Q: What does SevenNet-l3i5 (machine-learned potential) give for L12 Pt$_{3}$Ag [Pm$\bar{3}$m] (+2.4% (001) biaxial strain) (remark: without LO-TO splitting)?
A: The highest phonon wavenumber at q = 0 (without LO–TO splitting) is 173 1/cm.

Task: estimate the MACE-MPA-0+D3(BJ) (machine-learned potential) result for LuScCu2O4 [P-3m1] (remark: without LO-TO splitting).
Answer: highest phonon wavenumber at q = 0 (without LO–TO splitting) 733 1/cm

Q: What does HSE give for ceria (ceric oxide) (+0.5% (111) biaxial strain) (remark: without LO-TO splitting)?
A: The highest phonon wavenumber at q = 0 (without LO–TO splitting) is 449 1/cm.
Experiment gives unstrained CeO2 (cubic fluorite, Fm-3m) a highest zone-centre phonon of 464 cm⁻¹ (ceramic, 300 K, Raman scattering).

Q: What does rVV10 give for rhombohedral CaMgAsCl [R$\bar{3}$m] (external pressure of 6 GPa) (remark: without LO-TO splitting)?
A: The highest phonon wavenumber at q = 0 (without LO–TO splitting) is 308 1/cm.